Simulation summary

As measured, unstrained TaFeSb (F-43m) has a band gap of 0.53 eV (room-temperature FTIR reflectance). With LDA, we obtain for hexagonal TaFeSb (tantalum iron antimonide) (space group No. 186) (on the lattice of ZrFeSb) (remark: doubtful: the gap is so narrow that the bands may be crossed or inverted) a theoretical band gap of 0.14 eV.

Calculations on B19 TiAu (space group Pmma) (at 10 GPa) with PBEsol yield a theoretical band gap of 0.00 eV.

Calculations on CoAgInBi (space group Pmn21) (-1.5% uniaxial strain along [100]) with LDA yield a theoretical band gap of 0.00 eV.

With HSE06, we obtain for orthorhombic La4In5O13 (lanthanum indium oxide) (space group No. 55) a theoretical band gap of 0.00 eV.